First-principles data

KNaTl2Cl8 in I-4 was studied in PBEsol (remark: doubtful), where its hole effective mass mh* harmonically averaged over directions equals 2.579 m0.

Within r2SCAN+rVV10, Pt7Sc in Fm-3m (remark: doubtful: it includes the strain energy of another functional's geometry) is found to have a ΔEf of -0.56 eV/atom.

Within PET-OMAD-S (machine-learned potential), α-cristobalite GeO2 in P41212 (+1.2% shear strain between [100] and [001]) is found to have an E_strained − E_unstrained of 0.289 meV per atom and a stress in shear of 0.522 GPa.

Al3CoNb2 in Cmmm was studied in PBEsol+DMFT, where its largest persistent d-electron local moment in the paramagnet equals 0.536 Bohr magnetons, its maximum instantaneous local moment of a d shell equals 1.724 Bohr magnetons and its quasi-particle mass in units of the bare band mass equals 1.559.

Within HSE06, a two-dimensional crystal of ordered SnSe0.5Te0.5 (in-plane strain: +2.4%, biaxial) is found to have an average nearest-neighbour interatomic distance of 2.799 Å, a z_max − z_min of the atomic positions of 9.407 Å, a d_min(Se–first shell) of 2.709 Å and a longest Se–neighbour distance in the first coordination sphere of 2.858 Å.

Within SCAN, Zr2HfN in Immm ((001) in-plane biaxial strain of +1.5%) is found to have an electronic density of states near the Fermi level (within about 0.2 eV) of 0.515 states/eV per atom and a mean magnitude of the group velocity on the Fermi surface of 3.836 10⁵ m/s.

C9H5N in P-1 (at 1 GPa) was studied in DSH (remark: doubtful: the k-mesh, or the interpolation on it, may be too coarse), where its calculated Eg^dir equals 4.788 eV.

Measurements on unstrained Hf2Ge (I4/mcm) find a band gap of 0 eV (metallic, no gap). Within HSE12s+SOC, Hf2Ge in I4/mcm (+1% uniaxial deformation along [001]) is found to have a calculated band gap Eg of 0.00 eV.

Within AM05, CdPb2STe2 in I4/mmm (remark: doubtful: it includes the strain energy of another functional's geometry) is found to have a ΔEf of -0.33 eV/atom.

Within SevenNet-l3i5 (machine-learned potential), Pb6S5Se in C2/m (-0.8% uniaxial deformation along [100]) is found to have an E_strained − E_unstrained of 0.267 meV per atom and a uniaxial stress σ (positive in tension) of -0.385 GPa.

Sc2PSe in Pmmn was studied in HSE06, where its calculated band gap Eg equals 0.00 eV.

RuCu3F7 in Cm was studied in SevenNet-l3i5 (machine-learned potential), where its wavenumber of the lowest-lying optical phonon at the Brillouin zone centre (negative if imaginary) equals 51.21 cm⁻¹.

Within LDA, thallous selenide (Tl2Se) in P-3m1 (remark: doubtful: it relaxed to a cell whose proportions differ from the given one's by over 8%) is found to have an elastic stiffness constant C44 of 23.61 GPa, an isotropic Poisson ratio (VRH) of 0.314, a polycrystalline P-wave velocity of 2.189 km/s, an isotropic aggregate VS of 1.140 km/s and a Debye temperature derived from elastic moduli of 122.9 K.

CH2ClI in Pna2_1 (4 GPa) was studied in HSE06+D3(BJ), where its calculated band gap Eg equals 4.01 eV.

Within HSE06+D3(BJ), 1T-ZrTe2 in P-3m1 (-1% uniaxial strain along [11-20]) is found to have a calculated band gap Eg of 0.00 eV.

Within PBEsol, γ-manganese(II) sulfide in P6_3mc (↑↑↓↓) is found to have an average nearest-neighbour interatomic distance of 2.397 Å.

Si2H7NS in Cc ((001) in-plane biaxial strain of -0.75%) was studied in HSE06 (remark: doubtful: the cells may differ in a second way, such as a distortion that only some of them made, so their differences needn't come from the stated change), where its electron effective mass m* equals 0.79 m0.

Within LDA, AsSeCl in P2_1/m (remark: without LO-TO splitting) is found to have a highest optical phonon frequency at Γ of 276 cm⁻¹.

Within PBEsol, ordered In0.6Al0.4As in R-3m is found to have an atomic volume of 20.8 A^3/atom.

Pd3Te8 in R-3 was studied in MS0, where its electronic density of states near the Fermi level (within about 0.4 eV) equals 0.484 states/eV per atom.

Within r2SCAN, FeAg3F7 in Cmmm (+1.8% shear strain between [100] and [001]) is found to have a net magnetic moment μ of 0.36 μB per atom.

ordered Ti0.5Zr0.5N in C2/m (+0.8% uniaxial deformation along [010]) was studied in r2SCAN, where its cell length a equals 13.68 Å, its unit-cell edge length b equals 3.150 Å, its c-axis lattice parameter equals 6.234 Å, its crystal density equals 6.368 g/cm3, its average nearest-neighbour interatomic distance equals 2.174 Å and its d_min(Zr–first shell) equals 2.218 Å.

ordered Mg0.5Zn0.5O in Pm was studied in r2SCAN, where its shortest Zn nearest-neighbor distance equals 1.978 Å.

SrSn3Ti4O12 in Amm2 (at 8 GPa) was studied in HSE06, where its calculated band gap Eg equals 1.95 eV.

Within PET-MAD-S 1.6+D3(BJ) (machine-learned potential), VNb3Se10 in Pm is found to have a G_Hill of 10.23 GPa, a Young's modulus E in the Hill approximation of 26.89 GPa, an isotropic Poisson ratio (VRH) of 0.315, a polycrystalline P-wave velocity of 2.751 km/s, an isotropic aggregate VS of 1.431 km/s and a Debye temperature derived from elastic moduli of 159.8 K.

Within PBEsol, Zr27O49 in P3m1 ((11-20) in-plane biaxial strain of +1.6%) is found to have an E_strained − E_unstrained of 6.060 meV per atom and an average in-plane normal stress (+ tensile, − compressive) of 5.181 GPa.

Cd5SSeTe3 in R3m was studied in LDA (remark: doubtful: the gap is so narrow that the bands may be crossed or inverted), where its calculated band gap Eg equals 0.05 eV.

Within r2SCAN, HfLi2K2S4 in C2/m ([010]–[001] shear strain: +2.25%) is found to have an E_strained − E_unstrained of 0.540 meV per atom and a stress in shear of 0.359 GPa.

Within HISS, C2H5N3O3 in Cc (1 GPa) (remark: doubtful) is found to have a hole effective mass mh* harmonically averaged over directions of 3.279 m0.

Y3Pt2AuIn3 in P-62m was studied in r2SCAN (remark: without LO-TO splitting), where its highest optical phonon frequency at Γ equals 180 cm⁻¹.

Co2ZrMg in Fm-3m ((110) in-plane biaxial strain of +3%) was studied in optB88-vdW, where its electronic density of states near the Fermi level (within about 0.2 eV) equals 0.463 states/eV per atom and its mean magnitude of the group velocity on the Fermi surface equals 3.171 10⁵ m/s.

GaInLi2Se4 in I-42m was studied in PBEsol, where its electron effective mass m* equals 0.12 m0.